Simulation summary

crystal, space group, system, functional, remark, highest zone-center phonon [cm⁻¹], expt.
NbP, I41md, biaxially strained by +1.6% in the (001) plane, DFT-PBEsol, without LO-TO splitting, 386, "unstrained NbP (I41md): highest zone-centre phonon 391 cm⁻¹ (single crystal, Raman at room temperature)"
ordered Si0.5Sn0.5, Pmma, biaxially strained by -2.4% in the (001) plane, PET-MAD-S 1.6 (machine-learned potential), without LO-TO splitting, 454, -
Hf3NbO8, Amm2, -, SevenNet-l3i5 (machine-learned potential), without LO-TO splitting, 674, -
CdSiCS, P3m1, -1% uniaxial strain along [0001], SevenNet-0 (machine-learned potential), without LO-TO splitting, 674, -
wurtzite InSb, -, biaxially strained by +2% in the (11-20) plane, DFT-PBE, without LO-TO splitting, 162, "unstrained InSb (zincblende, F-43m): highest zone-centre phonon 179.6 cm⁻¹ (300 K, polarized micro-Raman)"
AgInOS, R3m, -, MACE-MPA-0 (machine-learned potential), without LO-TO splitting, 308, -
B2 AuZn, Pm-3m, -, DFT-r2SCAN, without LO-TO splitting, 137, -
HfSSe, P3m1, uniaxial [0001] strain of +4.5%, PET-OMat-S+D3(BJ) (machine-learned potential), without LO-TO splitting, 303, -
HgTe, P3221, at 2 GPa, DFT-r2SCAN, without LO-TO splitting, 172, "HgTe (zinc blende, F-43m): highest zone-centre phonon 116 cm⁻¹ (film, 1.5 K, resonant Raman scattering)"
ordered CdS0.5Se0.5, Pmn21, -, DFT-PBEsol, without LO-TO splitting, 284, -
LaLuTa2O8, C2, -, MACE-MPA-0+D3(BJ) (machine-learned potential), without LO-TO splitting, 794, -
LaFeAl2O6, I-42m, -, PET-OMat-S (machine-learned potential), not the ground state; without LO-TO splitting, 745, -
hexagonal Rb3Sb, P63/mmc, -, DFT-PBEsol, without LO-TO splitting, 93, -
V2Ni, Fm-3m, under 6 GPa, MEAM (force field), without LO-TO splitting, 319, -
wurtzite InN, P63mc, -0.75% biaxial strain in the (10-10) plane, PET-MAD-S 1.6+D3(BJ) (machine-learned potential), without LO-TO splitting, 584, "InN (F-43m): highest zone-centre phonon 457 cm⁻¹ (film, Raman scattering)"
InGa2AlO6, R3, -, DFT-PBEsol, without LO-TO splitting, 662, -
ordered Mg2Si0.5Ge0.5, R-3m, -, DFT-PBE, without LO-TO splitting, 279, -
Sc2YAlN4, P4/mmm, -, DFT-PBEsol, without LO-TO splitting, 773, -
B3 AlP, -, "+3.6% strain along the [110] axis, no transverse cell relaxation", DFT-r2SCAN, without LO-TO splitting, 428, "unstrained AlP (zincblende, F-43m): zone-centre TO phonon 54.62 meV (300 K)"
GaAlNP, P3m1, "-3% strain along the [11-20] axis, no transverse cell relaxation", DFT-PBEsol, without LO-TO splitting, 674, -
Ag6ScAl5O12, P-31m, -, MACE-MPA-0 (machine-learned potential), without LO-TO splitting, 667, -
NbW2, I4/mmm, -1.6% biaxial strain in the (001) plane, DFT-PBE, without LO-TO splitting, 244, -
PbZn3Se2Te2, R3m, -, PET-OMat-S (machine-learned potential), without LO-TO splitting, 219, -
WC-type VN, P-6m2, "+3% uniaxial strain along [1-100], other dimensions held", DFT-PBEsol, without LO-TO splitting, 587, -